First-principles data

BiSbSeTe2, neutral Sb vacancy in a sheet, 35-atom cell by hybrid DFT (HSE06) → calculated largest spacing between adjacent energy levels near the Fermi level 1.126 eV, calculated HOMO-LUMO gap 0.189 eV, M_tot per cell 1 Bohr magnetons, maximum local spin moment 0.171 Bohr magnetons
cubic CsPbCl3 [Pm-3m] by DFT (r2SCAN) → atomic volume 37 A^3/atom [observed: volume = 35.22 Å³/atom (diffraction)]
ThAgPO, (100) surface slab, around 8 Å in thickness, indices relative to the ordered structure's axes by DFT (LDA) → near-Fermi-level density of states (DOS, window half-width ≈ 0.2 eV) 0.150 states/eV per atom
LaTaO4 [Cmc2_1], neutral H interstitial defect (H(i)), 24-atom supercell by DFT-PBE → calculated largest spacing between adjacent energy levels near the Fermi level 3.300 eV, calculated HOMO-LUMO gap 0.000 eV